Computed values

DFT-HSE06 gives the (110) surface of Ti2Nb2In [C2/m] (12.7 Å film) (remark: doubtful: it includes the strain energy of another functional's geometry) a surface energy of 2.1 J/m2. DFT-r2SCAN gives Ba$_{2}$V$_{3}$O$_{9}$ [#4] a lattice constant a of 8.315 Å, a lattice constant b of 5.897 Å, a lattice constant c of 9.350 Å and a β of the conventional cell of 114.4 °. As measured, Ba2V3O9 (P21) has a = 8.117, b = 5.97, c = 9.29 Å (single crystal, single-crystal diffraction, on the paper's own axes). HISS+SOC predicts that CuBiSF$_{2}$(110) [#63] (7.3 Å thick) has a calculated smallest direct gap of 3.665 eV. DFT-HSE06 predicts that Ni$_{3}$AgSn$_{2}$Bi(010) [#8] (6.3 Å thick) has a density of states within about 0.2 eV of the Fermi level of 0.413 states/eV per atom. DFT-HSE06 predicts that Ti$_{3}$Rh$_{2}$Pt$_{2}$(001) [#12] (18.8 Å thick) (remark: doubtful: it includes the strain energy of another functional's geometry) has a surface energy of 2.1 J/m2. DFT-PBEsol predicts that Eu$_{2}$PBr(11$\bar{2}$0) [#166] (8.4 Å thick) has a magnetic moment of 3.5 μB/atom. DFT-HSE06 gives the (100) surface of NiAsS [Pca21] (11.2 Å film) a work function of 5.3 eV. DFT-HSE06 gives Ba$_{2}$CaB$_{2}$S$_{6}$ [#12] a shortest distance between two atoms of 1.803 Å. DFT-HSE06 gives a neutral O vacancy (next to 1 Al and 1 Mo) in Sr3Al2MoO9 [P-3m1] (45-atom cell) a calculated widest gap near the Fermi level of 1.343 eV, a calculated gap between filled and empty levels of 0.405 eV, a net spin moment of the cell of 2 μB and a largest spin moment on one atom of 0.517 μB. DFT-HSE06 gives a rubidium-for-cesium substitution in ordered Cs$_{0.5}$K$_{0.5}$PtO$_{2}$ [#6] (site fraction 1/4) (remark: doubtful: the cells may differ in a second way, such as a distortion that only some of them made, so their differences needn't come from the stated change) a density of states within about 0.4 eV of the Fermi level of 0.271 states/eV per atom. DFT-r2SCAN predicts that Ag$_{4}$Cu(101) [#129] (11.3 Å thick) has a density of states within about 0.2 eV of the Fermi level of 0.263 states/eV per atom. SG4 predicts that Zn$_{4}$NiP$_{7}$ [#1] (middle dopant–dopant configuration) has a calculated gap between filled and empty levels of 0.172 eV.